Simulation summary

Formula & Symmetry & experimental value & Functional & Volume at 300 K with vibrations by r2SCAN [Å³ per atom] \\
\hline
orthorhombic TaLaO4 & - & volume 13.70 Å³/atom (diffraction) & r2SCAN, at 300 K with vibrations & 13.79 \\
RhB & P63/mmc & - & r2SCAN, at 300 K with vibrations & 10.21 \\
phenacite (Be2SiO4) & - & volume 8.82 Å³/atom (diffraction) & r2SCAN, at 300 K with vibrations & 8.91 \\
Ba6Mg23Si & Fm-3m & - & r2SCAN, at 300 K with vibrations & 30.52 \\
NbAgCs2Te4 & P-1, triclinic & - & r2SCAN+rVV10, at 300 K with vibrations & 40.34 \\
CoBO3 & R-3c, rhombohedral & - & r2SCAN, at 300 K with vibrations & 7.89 \\
In8Zn3Ag6Eu2 & R-3m, rhombohedral & - & r2SCAN, at 300 K with vibrations & 21.60 \\
AcC2 & I4/mmm, tetragonal & - & r2SCAN, at 300 K with vibrations & 19.23 \\
PrScO3 & Pnma & volume 13.01 Å³/atom (298 K, diffraction) & r2SCAN, at 300 K with vibrations & 13.29 \\
Ga2NiLi4 & R-3m, rhombohedral & - & r2SCAN, at 300 K with vibrations & 14.27 \\
CdNi & Fd-3m, cubic & volume 15.41 Å³/atom (293 K, diffraction) & r2SCAN, at 300 K with vibrations & 15.46 \\
NbYN2 & R3m, rhombohedral & - & r2SCAN, at 300 K with vibrations & 12.45 \\
PdZnO2 & P42/mmc, tetragonal & - & r2SCAN, at 300 K with vibrations & 12.32 \\
2H-WS2 & - & volume 17.68 Å³/atom (diffraction) & r2SCAN+rVV10, at 300 K with vibrations & 18.26 \\
Zn4B6O13 & I-43m, cubic & volume 9.08 Å³/atom (280 K, diffraction) & r2SCAN, at 300 K with vibrations & 9.13 \\
AlY3O6 & Cmc21, orthorhombic & - & r2SCAN, at 300 K with vibrations & 13.19 \\
MgCdSi2As4 & I-4 & - & r2SCAN, at 300 K with vibrations & 23.82 \\
Sc8O & P-3m1, trigonal & - & r2SCAN, at 300 K with vibrations & 22.07 \\
Mg6YbDy & P4/mmm, tetragonal & - & r2SCAN, at 300 K with vibrations & 25.00 \\
ordered Mg0.8Cd0.2S & R-3m, rhombohedral & - & r2SCAN, at 300 K with vibrations & 18.49 \\
ScRhB2O6 & R-3, rhombohedral & - & r2SCAN, at 300 K with vibrations & 9.63 \\
BaRbSb & P63/mmc, hexagonal & - & r2SCAN, at 300 K with vibrations & 41.49 \\
CaHf(BO3)2 & R-3 & - & r2SCAN, at 300 K with vibrations & 11.35 \\
TaON & C2/m & volume 13.51 Å³/atom (diffraction) & r2SCAN, at 300 K with vibrations & 13.51 \\
Mg6ZnBe5Si6O24 & P1 & - & r2SCAN, at 300 K with vibrations & 10.83 \\
CdAl2S4 & Imma & CdAl2S4 (I-4): volume 22.82 Å³/atom (diffraction) & r2SCAN, at 300 K with vibrations & 24.30 \\
BeZn3Si2O8 & R3, rhombohedral & - & r2SCAN, at 300 K with vibrations & 11.48 \\
SnRhLa & P-62m, hexagonal & - & r2SCAN, at 300 K with vibrations & 23.31 \\
PtCaO3 & Cmcm, orthorhombic & volume 11.40 Å³/atom (diffraction) & r2SCAN, at 300 K with vibrations & 11.55 \\
Sc2Zn2O5 & R3m, rhombohedral & - & r2SCAN, at 300 K with vibrations & 12.31 \\
MnTi3B8 & P6/mmm, hexagonal & - & r2SCAN, at 300 K with vibrations & 8.44 \\
Al7BN8 & Cm, monoclinic & - & r2SCAN, at 300 K with vibrations & 9.91 \\